MS1 predicts that Ag3Cu (P4/mmm) has a DOS within ~0.2 eV of E_F of 0.275 states/eV per atom and a ⟨v_F⟩ of 10.23 10⁵ m/s.
PBEsol gives a neutral Ga vacancy (next to 4 Sb) in Ga7P3As2Sb2 (Cm) (42-atom cell) (remark: doubtful) a total magnetization of the cell of 0.165 μ_B and a largest local spin magnetic moment μ_spin of 0.029 μ_B.
r2SCAN gives titanium substituting for tantalum (site 2 of 3) in 4H(a)-TaSe2 (1/16 substitution) (remark: doubtful: the cells may differ in a second way, such as a distortion that only some of them made, so their differences needn't come from the stated change) a DOS within ~0.4 eV of E_F of 0.557 states/eV per atom.
r2SCAN+rVV10 predicts that Co2Pd2Ni5 (C2/m) has a magnetic moment per atom of 0.92 μB/atom.
PBEsol gives palladium substituting for indium in hexagonal InGaO3 (1/8 substitution) a total magnetization of the cell of 0.938 μ_B and a largest local spin magnetic moment μ_spin of 0.509 μ_B.
r2SCAN gives a (100)-oriented surface of PdNi4 (I4/mmm) (8.9 Å slab) a magnetic moment per atom of 0.71 μB/atom.
r2SCAN predicts that a neutral arsenic-on-gallium antisite defect (next to 4 As) in InGa5P3As3 (Pmm2) (24-atom supercell, elemental reference states) has a ΔE_f of 2.45 eV.
WC predicts that cobalt substituting for palladium in SrPdAs (P63/mmc) (1/8 substitution) has a spin polarisation in the vicinity of the Fermi level of -16.48 %, a total magnetization of the cell of 2.608 μ_B and a largest local spin magnetic moment μ_spin of 1.651 μ_B.
HISS gives a (110)-oriented surface of MnCoO4 (Imma) (4.0 Å slab) (remark: doubtful: this k-mesh is coarse for a metal) a conduction band minimum below the vacuum level of 5.43 eV.
r2SCAN predicts that a neutral missing magnesium atom (site 1 of 7) in Mg14NiSn (Amm2) (32-atom supercell, elemental reference states) has a ΔE_f of 0.88 eV.
TASK gives MgBe2Se3 (Cc) a computed E_g of 4.12 eV.
MS1 predicts that CrMo2WPt4Pd4 (Pmm2) has a magnetic moment per atom of 0.20 μB/atom.
r2SCAN+D3(BJ) gives the (11-20) surface of CaNbB4 (P6/mmm) (7.7 Å film) a specific surface energy of 2.90 J/m².
r2SCAN+D3(BJ) predicts that In4Se5S3 (Cm) (remark: doubtful) has a directionally averaged hole effective mass (harmonic mean) of 0.572 mₑ.
r2SCAN predicts that tin substituting for bismuth in InBi (P4/nmm) (1/16 substitution) (remark: doubtful: it relaxed to a cell whose proportions differ from the given one's by over 8%) has a substitution energy E_sub of 0.48 eV.
rMGGAC gives lithium substituting for palladium (site 1 of 2) in D022 NbPd3 (I4/mmm) (16.7% Li doping) a DOS within ~0.4 eV of E_F of 0.593 states/eV per atom.
PBEsol gives WCoNi2 (I4/mmm) a lowest Γ-point phonon frequency excluding acoustic modes (imaginary reported as negative) of 167.4 cm^-1.
HSE06 predicts that a neutral H interstitial in Mg2RhIn3 (Pmma) (24-atom cell) has a DOS within ~0.4 eV of E_F of 0.244 states/eV per atom.
Experimentally, IrCuAl2 (Cmme) has a = 5.065 Å (X-ray powder diffraction, on the paper's own axes). r2SCAN gives IrCuAl2 (Cmme) an a of 5.070 Å, a unit cell dimension b of 8.058 Å, a c-axis lattice parameter of 5.204 Å, a D_calc of 9.676 g cm⁻³, a mean nearest-neighbor separation of 2.543 Å and a minimum nearest-neighbour distance of 2.535 Å.
PBEsol gives InAg8Te6 (P1) (far pair) a DOS within ~0.4 eV of E_F of 0.345 states/eV per atom.
PBEsol gives SnPb2Ge2Si (Cm) a heat of formation of 0.22 eV/atom.
r2SCAN predicts that a (11-20)-oriented surface of Y2SnC (R-3m) (3.6 Å slab) has a mean nearest-neighbor separation of 2.464 Å, a vertical distance between the film's topmost and bottommost nuclei of 1.784 Å and a minimum nearest-neighbour distance of 2.249 Å.
PET-OMat-S (machine-learned potential) gives Cs2Pt2NiSe4 (Fmmm) a bulk modulus B_0 of 19 GPa.
r2SCAN predicts that a neutral indium interstitial in In4Al4As3Sb5 (Cm) (32-atom supercell, elemental reference states) has a ΔE_f of 2.99 eV.